## In2Ga3NAs4 (R3m)
PET-MAD-S 1.6 (machine-learned potential) results
bulk modulus: 69 GPa

## GaInSc4N6 (C2/m, No. 12)
LDA results
remark: doubtful
hole conductivity effective mass (directional harmonic mean): 0.534 m_e

## Ga3AlAs3Bi (Amm2, No. 38)
PET-OMAD-S+D3(BJ) (machine-learned potential) results
remark: without LO-TO splitting
highest optical phonon frequency at Γ: 331 cm⁻¹

## NiRuPt2Si4 (Pm, No. 6), at 12 gigapascals
LAK results
electronic DOS in a window of about ±0.2 eV centered on the Fermi energy: 0.284 states/eV per atom

## Ge3C (P-4m2, No. 115)
revPBE results
elastic tensor component C33: 154.6 GPa
elastic tensor component C44: 72.25 GPa
polycrystalline Poisson's ratio ν (Hill average): 0.215
empirically estimated Vickers hardness: 8.644 GPa
longitudinal acoustic velocity (polycrystalline average): 5.500 km s⁻¹
transverse acoustic velocity vT in polycrystalline form: 3.314 km s⁻¹

## Pb2TiSnO6 (I4mm), +1% biaxial strain in the (001) plane
PBE results
electron effective mass m*: 0.72 m_e

## NiCoSi4 (P4/mmm, No. 123)
PBEsol results
electronic DOS in a window of about ±0.2 eV centered on the Fermi energy: 0.196 states/eV per atom

## GaInZn3O6 (R3m, No. 160)
LDA results
electron effective mass m*: 0.11 m_e
experiment: GaInZn3O6 (R-3m): electron mass = 0.2 m_e (Seebeck coefficient against carrier density)

## Mg4AuAs3 (P-6m2, No. 187)
PBEsol results
electronic DOS in a window of about ±0.2 eV centered on the Fermi energy: 0.301 states/eV per atom

## ZrAl2SrO6 (Imm2, No. 44), at 3 gigapascals
PBE results
electron effective mass m*: 1.22 m_e

## WMoS2Se2 (P-6m2), at 8 GPa
GFN1-xTB (tight binding) results
minimum optical phonon frequency ω_min at the Γ point (imaginary modes negative): 50.12 cm⁻¹

## YSiGeNbSe8 (I-4m2, No. 119)
MACE-MPA-0 (machine-learned potential) results
formation energy per atom: -0.56 eV/atom

## Sn4Cu3Au (P2/m, No. 10)
r²SCAN results
remark: doubtful: it includes the strain energy of another functional's geometry
formation energy per atom: -0.04 eV/atom

## TiSc2SrO6 (Imm2, No. 44), lattice fixed to that of BaSc2TiO6
PBEsol results
static dielectric constant κ: 21.9

## IrRhO4 (Cmmm, No. 65), at 16 gigapascals
PBE results
minimum optical phonon frequency ω_min at the Γ point (imaginary modes negative): 111.0 cm⁻¹

## ordered W0.5Mo0.5Te2, 2D sheet, in-plane strain: +1.6%, biaxial
r²SCAN results
theoretical band gap Eg: 0.98 eV

## Hf2SSe2Te (P3m1, No. 156), under biaxial strain of -1.2% in the (0001) plane
PBEsol results
electronic DOS in a window of about ±0.2 eV centered on the Fermi energy: 0.226 states/eV per atom

## TiIn2MgN4 (P-6m2, No. 187)
PET-OMat-S (machine-learned potential) results
mean atomic volume: 13.6 Å3/atom

## TiZrO4 (Pc)
PBEsol results
density: 5.180 g/cm^3
⟨dNN⟩: 1.912 Å
cell length a: 4.951 Å
unit cell dimension b: 4.956 Å
c: 5.341 Å
conventional-cell β: 96.43 °
experiment: TiZrO4 (orthorhombic, Pbcn): density = 5.15 g/cm³ (theoretical density from unit cell)

## PtCo (Pm-3m, No. 221), at 6 gigapascals
PBEsol results
cell length a: 2.945 Å
density: 16.52 g/cm^3
⟨dNN⟩: 2.550 Å
average Pt-site bond length (8 nearest neighbors): 2.550 Å
experiment: PtCo (P4/mmm) at ambient pressure: density = 15.5 g/cm³ (permanent magnet grade)

## GeC (P3m1), -4.5% biaxial strain in the (0001) plane
PBEsol results
mean atomic volume: 11.0 Å3/atom

## NbGaCu4O8 (I-4m2, No. 119)
PBEsol results
mean atomic volume: 11.4 Å3/atom

## monoclinic indium monoselenide (C2/m, No. 12), uniaxially strained by +2.25% along [010]
PBE+D3(BJ) results
theoretical direct gap Eg,dir: 0.914 eV
experiment: unstrained InSe (rhombohedral, R3m): smallest direct gap = 1.35 eV

## Ru2NiPt (C2/m, No. 12)
PBE results
electronic DOS in a window of about ±0.2 eV centered on the Fermi energy: 1.414 states/eV per atom
⟨vF⟩: 3.085 10⁵ m/s

## LiHN2O6 (R32, No. 155)
PBE+D3(BJ) results
cell length a: 4.525 Å
c: 15.96 Å
density: 2.322 g/cm^3
⟨dNN⟩: 1.443 Å

## NiCr2O3 (P-3m1, No. 164)
r²SCAN results
mean atomic volume: 9.7 Å3/atom

## In4BaSi3 (P4/mmm, No. 123)
PBE results
formation energy per atom: 0.02 eV/atom

## Y2InGaO6 (P-6m2)
PBEsol results
theoretical band gap Eg: 2.28 eV

## Bi3Al2Ga (Imm2, No. 44)
PBEsol results
bulk modulus: 43 GPa

## fluorite-type purple plague
PBEsol results
mean atomic volume: 18.0 Å3/atom
experiment: volume = 18.00 Å³/atom (diffraction)

## hcp magnesium (P63/mmc, No. 194), under biaxial strain of +1% in the (0001) plane
EAM (force field) results
mean atomic volume: 23.1 Å3/atom
experiment: unstrained Mg (P63/mmc): volume = 23.24 Å³/atom (diffraction)

## Al2GaB2N5 (Cm, No. 8), under uniaxial strain of +2% in the [001] direction, other dimensions fixed
LDA results
electron effective mass m*: 0.41 m_e